Calculated properties

Mo<sub>2</sub>Co<sub>3</sub>Pt (space group P-6m2, no. 187); hybrid DFT (HSE06) (remark: doubtful); volume: 14 Å3/atom
HfSnO4 (space group Cmmm), at 7.5 GPa; TM; volume: 12 Å3/atom
Sr<sub>2</sub>MgSe<sub>3</sub> (space group Immm, no. 71); AM05; volume: 27 Å3/atom
AlB2-type ZrB<sub>2</sub>; DFT (r2SCAN); volume: 10 Å3/atom [expt.: volume 10.18 Å³/atom (diffraction)]
Sr<sub>2</sub>YScNi<sub>4</sub>Zn<sub>2</sub> (space group C222, no. 21); DFT (r2SCAN); volume: 20 Å3/atom
rock-salt RbI (space group Fm-3m, no. 225); DFT (PBEsol); volume: 49 Å3/atom [expt.: volume 49.47 Å³/atom (diffraction)]
AuIn<sub>2</sub>SnBi (space group P3m1, no. 156); MACE-MPA-0 (machine-learned potential); volume: 28 Å3/atom
AlSn<sub>2</sub>GeC<sub>3</sub>N (space group Pm, no. 6); PET-OMat-S (machine-learned potential); volume: 14 Å3/atom